Simulation summary

Calculations on double perovskite NaLa₂RuO₆ with DFT (r2SCAN) yield a max. atomic moment of 1.58 μB, a saturation magnetic polarisation Js of 0.00 T and a lowest energy among non-FM spin configurations, referenced to FM of -9 meV per magnetic atom. Experiment gives NaLa2RuO6 (P21/c) an ordered moment of 1.87 μB (for Ru, at 4 K, by neutron diffraction, on a powder).
Calculations on CsMgBr₃ (cesium magnesium bromide) in P6₃/mmc, no. 194 with r²SCAN+rVV10 yield a magnetization M of 0.00 μB/atom.
With r²SCAN+D4, we obtain for maldonite (Au₂Bi) a mass density of 15.68 g/cm3, an E_hull (compound itself excluded from the hull) of 19 meV/atom and a DOS(EF) of 0.21 per eV per atom. Experiment gives it a density of 15.46 g/cm³ (maldonite, synthetic).
With r²SCAN+rVV10, we obtain for Li₂CN₂ (lithium cyanamide) in I4/mmm, no. 139 a formation energy per atom of -0.78 eV atom⁻¹.
With hybrid DFT (HSE06), we obtain for GdAlO3 perovskite in Pnma a calculated min. direct gap of 6.83 eV. Experimentally, it has an optical gap of 7.08 eV (host exciton energy).
Calculations on MgB₂O₄ (magnesium metaborate) in I4̄, no. 82 with DFT (r2SCAN) yield a formation energy per atom of -2.71 eV atom⁻¹.
With r²SCAN+U, we obtain for Fe1 Ir1 O4 in I4₁md, no. 109 a net magnetisation per magnetic atom with non-collinear spins allowed of 0.00 μB.
With r²SCAN+U, we obtain for Ag2 Mn1 O8 Sr1 V2 in C2/c, no. 15 (remark: the magnetic order is undecided) a magnetization M of 0.36 μB/atom.
With G₀W₀@r²SCAN, before the exciton, we obtain for Ag1 Al1 Ge1 Se4 in I4̄, no. 82 a calculated G0W0 band gap without excitonic effects of 2.62 eV.
With DFT (r2SCAN), we obtain for delafossite CuInO2 in R-3m a magnetization M of 0.00 μB/atom.
Calculations on half-Heusler ZrPdSn with hybrid DFT (HSE06) yield a magnetization M of 0.00 μB/atom.
With DFT (r2SCAN), we obtain for TbPt3Zn2 in P63/mmc (remark: 4f moments left out) a magnetization M of 0.00 μB/atom.